Computed values

GeSb2Te4 (GST124) (space group I-4m2) by LDA => ΔHf 0.0 eV/atom; vs measured: GeSb2Te4 (layered tetradymite-like, R-3m): formation enthalpy -79.14 kJ/mol (298 K, silver-saturated, extrapolated from 455-505 K, EMF of galvanic cells)
Au2In3 (space group C2/m), in the unit cell of Cu2In3 by PBEsol => near-Fermi-level density of states (DOS, window half-width ≈ 0.2 eV) 0.330 states/eV per atom
ordered RuGe0.5Si0.5 (space group P21), uniaxial [010] strain of -0.8% by PBE => lattice parameter along the a axis 4.822 angstrom, b 4.778 angstrom, unit-cell edge length c 4.839 angstrom, crystal density 9.024 g cm⁻³, ⟨dNN⟩ 2.429 angstrom, shortest Ru–neighbor distance in the first coordination shell 2.414 angstrom
diamond-cubic Ge (space group Fd-3m) by Tersoff (force field) => V/N 23 A^3/atom; vs measured: volume 22.63 Å³/atom (298 K, diffraction)
P2O2S (space group I4/mmm) by r²SCAN (remark: doubtful) => near-Fermi-level density of states (DOS, window half-width ≈ 0.2 eV) 0.043 states/eV per atom
MgAl2HfO6 (space group P4/mmm) by PBEsol => calculated band gap 2.1 eV
CdI2 (cadmium(II) iodide), freestanding sheet by PBE => calculated band gap 2.5 eV
AuCdSb (space group F-43m), uniaxial [001] strain of +2.4% by PBE => near-Fermi-level density of states (DOS, window half-width ≈ 0.2 eV) 0.307 states/eV per atom, avg. Fermi velocity vF 8.749 10⁵ m/s, total energy per atom referenced to zero strain 1.224 meV atom⁻¹, axial stress under uniaxial loading (tensile positive) 0.756 GPa
Sn3Ge2SiN8 (space group Pm), uniaxial [100] strain of -0.75% by SevenNet-l3i5 (machine-learned potential) => total energy per atom referenced to zero strain 0.252 meV atom⁻¹, axial stress under uniaxial loading (tensile positive) -0.734 GPa
gamma-copper iodide, under biaxial strain of -1.5% in the (111) plane by PBEsol => hole eff. mass (directional harmonic avg.) 0.390 m_0, total energy per atom referenced to zero strain 3.425 meV atom⁻¹, mean in-plane stress σ∥ (positive = tensile) -1.335 GPa; vs measured: unstrained CuI (F-43m): hole mass 1.4 m_e (from emission band temperature shift, exciton-electron collision emission)
CaPt2Cd (space group Fm-3m) by PBEsol => ΔHf -0.5 eV/atom
YGaN2 (space group R-3m) by PBEsol => θD from elastic constants 389.2 K
CoCu (space group C2/m) by PBE => net magnetization 0.8 μ_B/atom
orthorhombic Tl2201 (space group Cmce) by PBE+D3 => near-Fermi-level density of states (DOS, window half-width ≈ 0.4 eV) 0.151 states/eV per atom
YGaAlN3 (space group Cm), strained +4.5% in shear between [001] and [100] by PBEsol => ⟨dNN⟩ 1.965 angstrom, shortest Al–neighbor distance in the first coordination shell 1.881 angstrom, first-shell Al bond distance (max.) 1.941 angstrom
NiAl3 (nickel trialuminide) (space group R-3m) by PBEsol => avg. Fermi velocity vF 6.974 10⁵ m/s
Ru2SnSeS2 (space group Pc) by PBE => V/N 18 A^3/atom
AlSb (aluminum antimonide) (space group P63/mmc) by LDA => ΔHf 0.0 eV/atom; vs measured: AlSb (F-43m): formation enthalpy -50.2 kJ/mol
SrPbTi2O6 (space group Pmm2), +1.5% shear strain between [001] and [100] by r²SCAN => calculated Eg (direct) 2.635 eV
Co4GeSi3 (space group R3), +0.5% biaxial strain in the (0001) plane by PBEsol => total energy per atom referenced to zero strain 0.684 meV atom⁻¹, mean in-plane stress σ∥ (positive = tensile) 2.048 GPa
W3SSe5, freestanding sheet by PBE => calculated band gap 1.6 eV
AgCuTa2O6 (space group R32), uniaxial [0001] strain of +1% by HSE06 => calculated band gap 2.1 eV
MgTiO3 (space group C2/m) by MACE-MPA-0+D3(BJ) (machine-learned potential) => ΔHf -3.1 eV/atom; vs measured: MgTiO3 (R-3): formation enthalpy -1570 kJ/mol, or -3.26 eV/atom (298 K, Kubaschewski's thermochemical tables)
IrCo3Si4 (space group R3) by GFN1-xTB (tight binding) => V/N 12 A^3/atom
SnSi5C6 (space group P3m1) by HSE06 => calculated Eg (direct) 3.368 eV
SrCa3Zn2P4 (space group Amm2) by PBE+D3(BJ) => V/N 26 A^3/atom
Nb4VN5 (space group P-6m2) by PET-OMat-S (machine-learned potential) => V/N 11 A^3/atom
LaHg2 (space group P6/mmm) by r²SCAN => near-Fermi-level density of states (DOS, window half-width ≈ 0.2 eV) 0.714 states/eV per atom, avg. Fermi velocity vF 5.240 10⁵ m/s
InGaAlN3 (space group Cm), under uniaxial strain of +2.4% in the [100] direction, other dimensions fixed by PET-MAD-S 1.6 (machine-learned potential) => total energy per atom referenced to zero strain 6.823 meV atom⁻¹, axial stress under uniaxial loading (tensile positive) 7.339 GPa
HfTiSiGe (space group Pmmm) by PET-OMAD-S (machine-learned potential) => ΔHf -0.5 eV/atom
hexagonal cadmium selenide, uniaxial [0001] strain of -0.5% by PBEsol+D3(BJ) => V/N 27 A^3/atom; vs measured: unstrained CdSe (P63mc): volume 28.05 Å³/atom (diffraction)
Re2CoSi (space group F-43m) by HSE03 => net magnetization 0.5 μ_B/atom